We ran PBEsol on HfO2 [Pbcn] (-1.5% uniaxial strain along [001]) and found that its volume per atom is 12.0 Å^3/atom. Experimentally, unstrained HfO2 (P21/c) has a volume of 11.53 Å³/atom (diffraction).

When A-site-ordered perovskite YCr4Cu3O12 is calculated with SevenNet-l3i5 (machine-learned potential), the lowest Γ-point phonon frequency excluding acoustic modes (imaginary reported as negative) is 100.2 cm^-1.

When WTe3 [#63] (at the lattice parameters of NbTe3) is calculated with r2SCAN+rVV10, the D(E) averaged from about 0.2 eV below to about 0.2 eV above EF is 0.473 states/eV per atom, the Hill-averaged shear modulus GH is 21.86 GPa, the E_Hill is 54.35 GPa and the Poisson's ratio νH in the Hill approximation is 0.243.

When Sr2NiTeO6 [#87] is calculated with r2SCAN (remark: not the ground state), the formation energy per atom is -2.19 eV/atom.

When CdZn5Ga4 [R-3m] is calculated with PBEsol, the formation energy per atom is 0.05 eV/atom.

We ran rVV10 on SnSiCo6Ge4 [#191] (remark: doubtful: it includes the strain energy of another functional's geometry) and found that its formation energy per atom is -0.10 eV/atom.

We ran r2SCAN on MoIrNi [P21/m] and found that its formation energy per atom is -0.21 eV/atom.

We ran r2SCAN+D3(BJ) on TeO2F2 [#123] and found that its calculated minimum direct band gap is 2.585 eV.

We ran PBEsol on Mg2Cd3S3Se2 [Imm2] (+0.5% uniaxial strain along [001]) and found that its calculated minimum direct band gap is 1.304 eV.

When Ni2AuTe6 [#162] is calculated with OFR2, the D(E) averaged from about 0.2 eV below to about 0.2 eV above EF is 0.537 states/eV per atom.

When Sc3Hf2ZrRu3Ir3 [#44] (-2.25% (010) biaxial strain) is calculated with BEEF-vdW, the D(E) averaged from about 0.4 eV below to about 0.4 eV above EF is 0.334 states/eV per atom.

We ran PBEsol on pyrochlore Y2Ru2O7 (-1% (001) biaxial strain) and found that its calculated Eg is 0.00 eV.

We ran LAK on InBN2 [#156] and found that its calculated Eg is 0.00 eV.

When Ti2FePdSb2 [#122] (at a pressure of 10 GPa) is calculated with r2SCAN, the calculated Eg is 0.92 eV.

When Ti2WS4Se2 [Cm] is calculated with PBEsol+DMFT, the long-time d-shell moment in the paramagnet (maximum over sites) is 0.069 μB, the largest instantaneous d-shell magnetic moment is 1.498 μB and the quasiparticle mass renormalisation is 1.042.

We ran GW (G₀W₀@r2SCAN) on ZnSnAsP [#24] and found that its calculated minimum direct band gap is 1.147 eV.